With HSE06, as a correction to r²SCAN+U+rVV10, we obtain for a (010) slab of Mo1 Nb1 O4 (#65) a HSE06 ionisation potential (IP) of 5.20 eV and a HSE06 electron affinity of 4.34 eV.
Calculations on the (001) surface of GeSe2 (P42/nmc) with HSE06, as a correction to r²SCAN+rVV10 yield a HSE06 ionisation potential (IP) of 5.47 eV and a HSE06 electron affinity of 4.32 eV.
Calculations on a (110) slab of Cu1 In1 S1 Te1 (#24) with HSE06, as a correction to r²SCAN+rVV10 yield a HSE06 ionisation potential (IP) of 5.38 eV and a HSE06 electron affinity of 4.36 eV.
With HSE06, as a correction to r²SCAN+U+rVV10, we obtain for the (100) surface of Ni2SiO4 (Fd-3m) a HSE06 ionisation potential (IP) of 8.10 eV and an EA (HSE06, most stable surface) of 3.16 eV.
Calculations on a (0001) slab of 1T-hafnium disulfide with HSE06, as a correction to r²SCAN+rVV10 yield a HSE06 ionisation potential (IP) of 6.76 eV and a HSE06 electron affinity of 5.00 eV.
With HSE06, as a correction to r²SCAN+rVV10, we obtain for a (0001) slab of Ca1 Cr1 O6 Te1 (#149) a HSE06 ionisation potential (IP) of 5.76 eV and an EA (HSE06, most stable surface) of 3.00 eV.
With HSE06, as a correction to r²SCAN+rVV10, we obtain for a (100) slab of Ba3 Ga4 O9 (#2) a HSE06 ionisation potential (IP) of 5.75 eV and an EA (HSE06, most stable surface) of 0.99 eV.
With HSE06, as a correction to r²SCAN+rVV10, we obtain for a (110) slab of Al1 Cu1 S1 Se1 (#24) a HSE06 ionisation potential (IP) of 6.19 eV and a HSE06 electron affinity of 3.43 eV.
Calculations on a (110) slab of niobium iron antimonide half-Heusler with HSE06, as a correction to r²SCAN+rVV10 yield a HSE06 ionisation potential (IP) of 4.38 eV and a HSE06 electron affinity of 3.12 eV.
With HSE06, as a correction to r²SCAN+rVV10, we obtain for a (0001) slab of As2 La1 Li3 (#164) (remark: about 0.5 eV more on a face of like energy) a HSE06 ionisation potential (IP) of 3.32 eV and an EA (HSE06, most stable surface) of 2.62 eV.
Calculations on a (010) slab of Al1 Cu1 Se1 Te1 (#9) with HSE06, as a correction to r²SCAN+rVV10 yield a HSE06 ionisation potential (IP) of 5.74 eV and a HSE06 electron affinity of 3.53 eV.
With HSE06, as a correction to r²SCAN+U+rVV10, we obtain for a (11-20) slab of Bi1 Fe1 O6 Sr1 Ti1 (#146) (remark: a learned potential puts a cut that couldn't be used 0.14 J/m² lower) a HSE06 ionisation potential (IP) of 7.17 eV and an EA (HSE06, most stable surface) of 3.56 eV.
With HSE06, as a correction to r²SCAN+rVV10, we obtain for a (110) slab of Mg2 S2 Se1 Zn1 (#36) a HSE06 ionisation potential (IP) of 7.01 eV and a HSE06 electron affinity of 3.15 eV.
With HSE06, as a correction to r²SCAN+rVV10, we obtain for a (110) slab of Mg1 O6 Sr2 Te1 (#12) (remark: about 2.4 eV more on a face of like energy) a HSE06 ionisation potential (IP) of 5.33 eV and an EA (HSE06, most stable surface) of 0.31 eV.
With HSE06, as a correction to r²SCAN+rVV10, we obtain for the (111) surface of Tl3Co(NO2)6 (Fm-3) (remark: about 1.0 eV more on a face of like energy) a HSE06 ionisation potential (IP) of 5.89 eV and an EA (HSE06, most stable surface) of 3.28 eV.
With HSE06, as a correction to r²SCAN+rVV10, we obtain for a (120) slab of Cd1 Ga2 S2 Se2 (#5) a HSE06 ionisation potential (IP) of 6.87 eV and a HSE06 electron affinity of 4.01 eV.
Calculations on a (001) slab of Bi1 Sb7 Te12 (#12) with HSE06, as a correction to r²SCAN+rVV10 yield a HSE06 ionisation potential (IP) of 4.85 eV and a HSE06 electron affinity of 4.32 eV.
With HSE06, as a correction to r²SCAN+rVV10, we obtain for a (210) slab of Cd4 Mn1 Se4 Te1 (#82) a HSE06 ionisation potential (IP) of 5.93 eV and an EA (HSE06, most stable surface) of 4.45 eV.
Calculations on a (110) slab of zincblende magnesium sulfide (atoms: as cut, against: water) with HSE06, as a correction to r²SCAN+rVV10 yield a HSE06 ionisation potential (IP) of 6.09 eV and a HSE06 electron affinity of 1.37 eV.
With HSE06, as a correction to r²SCAN+rVV10, we obtain for a (130) slab of Cs1 Hg1 S3 Y1 (#63) a HSE06 ionisation potential (IP) of 5.46 eV and a HSE06 electron affinity of 2.34 eV.
Calculations on a (001) slab of Hg1 I2 O2 Pb2 (#12) with HSE06, as a correction to r²SCAN+rVV10 yield a HSE06 ionisation potential (IP) of 6.31 eV and a HSE06 electron affinity of 3.70 eV.
Calculations on the (100) surface of GaAlP2 (P-4m2) with HSE06, as a correction to r²SCAN+rVV10 yield a HSE06 ionisation potential (IP) of 5.96 eV and a HSE06 electron affinity of 3.73 eV.
Calculations on a (100) slab of zircon-type scandium vanadate (#141) with HSE06, as a correction to r²SCAN+rVV10 yield a HSE06 ionisation potential (IP) of 8.97 eV and a HSE06 electron affinity of 4.81 eV.
Measurements on the (110) surface of GaP (F-43m) find an ionisation energy of 5.95 eV ((110) face) and an electron affinity of 3.74 eV ((110) face, photoemission ionisation energy less the band gap). With HSE06, as a correction to r²SCAN+rVV10, we obtain for a (110) slab of zincblende gallium phosphide a HSE06 ionisation potential (IP) of 5.74 eV and a HSE06 electron affinity of 3.49 eV.